Computed values

With SevenNet-l3i5 (machine-learned potential), we obtain for Ta3Cr2Rh (space group P4/mmm) (remark: without LO-TO splitting) a maximum zone-center phonon frequency (no LO-TO splitting) of 261 cm-1. Calculations on K6Fe2O5 (space group Cm) (+1.6% uniaxial strain along [001], other dimensions held) with PBEsol+DMFT yield a maximum dynamically screened moment of a d shell in the paramagnetic state of 3.816 Bohr magnetons and a maximum short-time (τ = 0) d-shell moment of 3.873 Bohr magnetons. With r2SCAN, we obtain for Al3 Ca4 Rh1 (space group Pmm2, orthorhombic) a density of states N(E) averaged over approximately EF ± 0.2 eV of 0.573 states/eV per atom. With MACE-MPA-0 (machine-learned potential), we obtain for Fe1 Pd1 Rh1 (space group P4/nmm, tetragonal) a formation energy per atom of -0.06 eV per atom. Calculations on Fe3 Ni3 Pd2 Pt4 (space group P2/m, monoclinic) with HSE06 yield a density of states N(E) averaged over approximately EF ± 0.4 eV of 0.298 states/eV per atom, a spin polarization P close to the Fermi level of -28.72 % and a maximum spin magnetic moment on a single atom of 3.692 Bohr magnetons. With MACE-MPA-0 (machine-learned potential), we obtain for Co1 Fe2 Ni3 (space group Cm, monoclinic) a lowest ω_opt(Γ) (< 0 if imaginary) of 150.3 cm-1. Calculations on Co3 Mn1 Ni2 Pt2 (space group P-4m2, tetragonal) (at 8 gigapascals) with r2SCAN yield a ΔV/V0 of -3.479 %. With r2SCAN, we obtain for Cd2 Mg3 O8 Zn3 (space group Cm, monoclinic) (at 3 gigapascals) an a-axis lattice constant of 22.25 Å, a cell parameter along the b axis of 3.296 Å, a c-axis length of 5.696 Å, a mass density of 5.115 g/cc, an avg. NN distance rNN of 1.977 Å and a minimum distance from Zn to its nearest neighbors of 1.950 Å. With PBEsol, we obtain for Ca2 Cu1 Ge2 (space group C2/m, monoclinic) (+0.5% strain applied along the [100] axis) a mean atomic volume of 20.8 Å³ per atom. With PBEsol, we obtain for 87R-silicon carbide (under biaxial strain of +0.8% in the (0001) plane) a mean atomic volume of 10.5 Å³ per atom. Experiment gives unstrained SiC (R3m) a volume of 10.35 Å³/atom (diffraction). With HSE12s, we obtain for Mo1 O6 Pb3 (space group C2/m, monoclinic) (under biaxial strain of -3% in the (001) plane) a photon energy at which the absorption coefficient reaches 10 μm⁻¹ of 3.173 eV, an optical reflectivity at a wavelength of 589 nm of 22.68 %, a real refractive index (589 nm) of 2.818, a k (589 nm) of 0.000, a real refractive index (193 nm) of 2.109 and a k (193 nm) of 1.486. Calculations on Ni1 Rh1 Ru4 (space group P3m1, trigonal) (at 5 gigapascals) with HSE06 yield a density of states N(E) averaged over approximately EF ± 0.2 eV of 0.697 states/eV per atom.